[r2SCAN] PdCu3Au4 (space group P4/mmm): volume = 14.9 Å³ per atom
[r²SCAN+U] CuCrO4 (space group Cmcm, #63): volume = 11.8 Å³ per atom
[r2SCAN] Na3BrCl2 (space group P-3m1, #164): volume = 23.4 Å³ per atom
[r2SCAN] Mg2ZnS3 (space group Cc, #9): volume = 21.6 Å³ per atom
[r²SCAN+rVV10] olivine-type Cd2GeO4: volume = 13.6 Å³ per atom [measured: volume 13.54 Å³/atom (diffraction)]
[r2SCAN] Li3Pd2H4 (space group I4/mmm, #139): volume = 8.8 Å³ per atom
[r2SCAN] TlCr3S5 (space group C2/m, #12): volume = 19.2 Å³ per atom
[r2SCAN] CuMg2InSe4 (space group I-42m, #121): volume = 25.4 Å³ per atom
[r2SCAN] KGdS2 (space group R-3m, #166): volume = 26.5 Å³ per atom [measured: volume 26.20 Å³/atom (303 K, diffraction)]
[rev-vdW-DF2] alpha-SnS (space group Pnma): volume = 24.6 Å³ per atom [measured: volume 24.31 Å³/atom (diffraction)]
[r²SCAN+rVV10] YPt2In (space group Fm-3m): volume = 19.1 Å³ per atom
[HSE06] MgNi4O8 (space group R-3m, #166): volume = 10.4 Å³ per atom